Calculated properties

HSE06 predicts that GaO4V (space group P2/c) (using the GaTaO4 cell parameters) has a computed bandgap energy of 2.90 eV.

GW (G0W0@HSE06) gives BiN2F5 (space group Immm) (+3.6% shear strain between [010] and [100]) a computed bandgap energy of 6.96 eV.

HSE06 predicts that RbCsSc2S4 (space group P-6m2) has a computed bandgap energy of 2.72 eV.

LDA predicts that CuRbTe (space group P63/mmc) has a computed bandgap energy of 0.25 eV.

mTASK predicts that AgAlSe2 (space group P-4m2) (+1.5% biaxial (001) strain at constant perpendicular cell length) has a computed bandgap energy of 2.53 eV. When unstrained AgAlSe2 (I-42d) is measured, the band gap is 2.7 eV (powder, diffuse reflectance).

HSE06 predicts that GaIrMgTi (space group F-43m) has a computed bandgap energy of 1.67 eV.

HSE06 predicts that IrPt2Fe (space group Pmmm) (remark: not the ground state) has a computed bandgap energy of 0.00 eV.

WC predicts that Al3Si (space group Pm-3m) has a computed bandgap energy of 0.00 eV.

HSE03 gives Cu2Ir2Ni (space group C2/m) a computed bandgap energy of 0.00 eV.

PBEsol predicts that As2BaHgSr (space group Cmc21) (using the BaSrHgP2 cell parameters) has a computed bandgap energy of 0.20 eV.

PBEsol+U gives N6TiZn3Zr2 (space group P31m) a computed bandgap energy of 1.79 eV.

r2SCAN+rVV10 predicts that BSe (space group P63/mmc) has a computed bandgap energy of 0.00 eV.

OFR2 predicts that Hf2Ir3RuY2 (space group I4mm) has a computed bandgap energy of 0.00 eV.

AM05 predicts that FeIr7 (space group Fm-3m) (remark: not the ground state) has a computed bandgap energy of 0.00 eV.

mBJ gives stannite-type Cu2HgSiTe4 (+2% equibiaxial strain in (110)) a computed bandgap energy of 0.19 eV.

BLYP predicts that CoB (space group Pnma) (+1.5% biaxial strain in the (010) plane) has a computed bandgap energy of 0.00 eV. When unstrained CoB (Pnma) is measured, the band gap is 0 eV (a metal, no gap).